Calculated properties

SevenNet-0+D3(BJ) (machine-learned potential) run on CS14 [R-3m, #166], under 4.5 GPa finished: volume = 20.7 Å³/atom [expt.: CS14 (R-3m) at ambient pressure: volume = 25.30 Å³/atom (diffraction)]
GGA-PBEsol run on SrLaNi2N2 [P-4m2, #115] finished: volume = 16.1 Å³/atom
DFT-LDA run on Au2HgSiS2Se2 [Fmm2, #42] finished: volume = 22.6 Å³/atom
AM05+U run on TiO (titanium monoxide) [P-62m, #189] finished: volume = 10.6 Å³/atom [expt.: TiO (Fm-3m): volume = 9.11 Å³/atom (diffraction)]
PET-OMat-S (machine-learned potential) run on BaMgO2 [P4/nmm, #129] finished: volume = 15.7 Å³/atom
DFT-LDA run on Ga2GeTe [I-42d, #122], under 4 GPa finished: volume = 24.0 Å³/atom
r2SCAN meta-GGA run on CsCl-type AuMg, biaxially strained by +0.75% in the (001) plane finished: volume = 17.6 Å³/atom [expt.: unstrained AuMg (Pm-3m): volume = 17.48 Å³/atom (diffraction)]
GGA-PBEsol run on Zr10AgAu [C2/m, #12] finished: volume = 21.0 Å³/atom
AM05 run on Nb8AlGaGe2 [P422, #89] finished: volume = 16.8 Å³/atom
GGA-PBEsol run on SnSi3 [Cmcm], -2.25% biaxial strain in the (100) plane finished: volume = 22.5 Å³/atom
MS-PBEl run on tetragonal silicon disulfide, biaxially strained by -1.6% in the (001) plane finished: volume = 23.1 Å³/atom [expt.: unstrained SiS2 (I-42d): volume = 21.34 Å³/atom (diffraction)]
r2SCAN+rVV10+SOC run on Rh3AsP [I212121, #24], biaxially strained by +2.4% in the (100) plane finished: volume = 14.8 Å³/atom
MACE-MPA-0 (machine-learned potential) run on HgAsP [R3m, #160] (remark: doubtful: it relaxed to a cell whose proportions differ from the given one's by over 8%) finished: volume = 28.7 Å³/atom
SevenNet-l3i5 (machine-learned potential) run on La2BiO2 [I4/mmm, #139], biaxially strained by -1.6% in the (001) plane finished: volume = 23.5 Å³/atom
PET-MAD-S 1.6 (machine-learned potential) run on BaCaGeS4 [P21/m, #11] finished: volume = 25.7 Å³/atom
HISS run on Mg2Cd2Hg2TeS5 [C2], +3% uniaxial strain along [010] finished: volume = 25.9 Å³/atom
r2SCAN meta-GGA run on NaCl-type indium monotelluride finished: volume = 30.2 Å³/atom [expt.: volume = 29.22 Å³/atom (diffraction)]
HSE06 hybrid DFT run on YbCo2 [Fd-3m] finished: volume = 16.8 Å³/atom [expt.: volume = 15.04 Å³/atom (diffraction)]
SevenNet-l3i5 (machine-learned potential) run on MgPdO3 [P6322, #182] finished: volume = 11.6 Å³/atom
HSE06 hybrid DFT run on BeZn2SeTeS [Cm, #8] finished: volume = 21.8 Å³/atom
HISS run on CdZn3Se3Te [R3m, #160] finished: volume = 25.5 Å³/atom
r2SCAN+D4 run on RbAgCdTe2 [I-4m2, #119] finished: volume = 32.1 Å³/atom
MS1 run on Ba2BiNbO6 [R-3, #148], biaxially strained by -2% in the (0001) plane finished: volume = 15.6 Å³/atom
TPSS run on Cd2SeTe [Pmn21] finished: volume = 32.8 Å³/atom